Calculated properties

Calculations on a (311) slab of gold (about 12 Å thick, with Fe for the outermost Au) with PBEsol yield a magnetization M of 0.7 Bohr magnetons per atom.
Calculations on a (100) film of CoAl (about 8 Å thick (on the ordered crystal's own axes), with Ge for the outermost Al) with LDA yield a magnetization M of 0.2 Bohr magnetons per atom.
With PBEsol, we obtain for the (0001) facet of CrSn₂ in P6₂22 (12.4 Å film) a magnetization M of 1.0 Bohr magnetons per atom.
Calculations on FeCoTi₂ in Fm-3m with PBE yield a magnetization M of 0.2 Bohr magnetons per atom.
Calculations on CoCu in C2/m with PBE yield a magnetization M of 0.8 Bohr magnetons per atom.
With PBE, we obtain for the (001) facet of beta-manganese monoboride (6.2 Å film) a magnetization M of 0.8 Bohr magnetons per atom.
With PBE, we obtain for the (111) facet of Cu3Au-type Ni₃Mn (4.0 Å film) a magnetization M of 1.4 Bohr magnetons per atom.
With PBE, we obtain for Ti₃InO₆ in R3 a magnetization M of 0.3 Bohr magnetons per atom.
With PBEsol, we obtain for FeCoNi in P3m1 a magnetization M of 1.6 Bohr magnetons per atom. In the lab, Fe0.333Co0.333Ni0.333 (alloy, Fm-3m) shows a saturation moment per atom of 1.702 μB (5 K, SQUID magnetometry).
With WC, we obtain for BaSrTiVO₆ in Pmmm (remark: doubtful: the smearing may have much effect on the result) a magnetization M of 0.1 Bohr magnetons per atom.
With rVV10, we obtain for the (0001) facet of dhcp cobalt metal (18.2 Å film) a magnetization M of 1.6 Bohr magnetons per atom.
Calculations on the (110) surface of CoPtNi in I4mm (3.7 Å film) with r²SCAN yield a magnetization M of 1.1 Bohr magnetons per atom.
With r²SCAN, we obtain for VNbO₄ in Pmma a magnetization M of 0.3 Bohr magnetons per atom.
Calculations on a (111) film of Ni3Fe (about 8 Å thick) with PBEsol yield a magnetization M of 1.2 Bohr magnetons per atom.
Calculations on a (010) film of VNi2 (about 7 Å thick, with Cr for the outermost V) with PBE yield a magnetization M of 0.5 Bohr magnetons per atom.
Calculations on HfVO4 in Pc with PBEsol yield a magnetization M of 0.2 Bohr magnetons per atom.
With PBEsol, we obtain for the (010) facet of Cd₂MnS₃ in Imm2 (18.1 Å film) a magnetization M of 0.8 Bohr magnetons per atom.
With PBEsol, we obtain for the (10-10) facet of manganese(II) selenide in P6₃/mmc (9.8 Å film) (remark: not the ground state) a magnetization M of 2.0 Bohr magnetons per atom.
Calculations on a (010) slab of chromium monoarsenide (about 7 Å thick, with P for the outermost As) with LDA yield a magnetization M of 1.2 Bohr magnetons per atom.
Calculations on the (110) facet of AlFe in Pm-3m (4.0 Å film) with PBE yield a magnetization M of 1.0 Bohr magnetons per atom.
With PBE, we obtain for YMnSi in P4/nmm a magnetization M of 0.6 Bohr magnetons per atom.
With PBEsol, we obtain for a (110) film of CoSi2 (about 8 Å thick, with Cu for the outermost Si) a magnetization M of 0.1 Bohr magnetons per atom.
Calculations on a two-dimensional crystal of rhombohedral chromium(III) bromide (1 layer) with r²SCAN yield a magnetization M of 0.8 Bohr magnetons per atom.
With vdW-DF-cx, we obtain for the (110) surface of L10 NiPt in P4/mmm (5.7 Å film) a magnetization M of 0.6 Bohr magnetons per atom.
Calculations on CsCl-type SiCo in Pm-3m with PBE yield a magnetization M of 0.3 Bohr magnetons per atom.
With PBEsol, we obtain for cubic Heusler Mn₃Ge (remark: doubtful) a magnetization M of 0.3 Bohr magnetons per atom. Experiment gives Mn3Ge (D0_22, I4/mmm) a saturation moment per atom of 0.23 μB (298 K, composition Mn3.4Ge).
With AM05, we obtain for a (100) slab of vanadium(IV) oxide (about 9 Å thick) a magnetization M of 0.3 Bohr magnetons per atom.
Calculations on Mn₆MgInC₂ in Fm-3m with WC yield a magnetization M of 0.9 Bohr magnetons per atom.
With PBE, we obtain for the (11-20) facet of IrCo in R-3m (6.7 Å film) (remark: not the ground state) a magnetization M of 1.0 Bohr magnetons per atom.
Calculations on the (11-20) facet of hexagonal iron monotelluride (6.0 Å film) with r²SCAN yield a magnetization M of 1.3 Bohr magnetons per atom.
Calculations on Fe₂Ni₂AsP in R-3m with PBEsol yield a magnetization M of 0.2 Bohr magnetons per atom.
With PBE, we obtain for EuAl2Si2 in P-3m1 a magnetization M of 1.4 Bohr magnetons per atom. Experimentally, it has a saturation moment per atom of 1.4 μB (single crystal, in a saturating field, 2 K, SQUID magnetisation).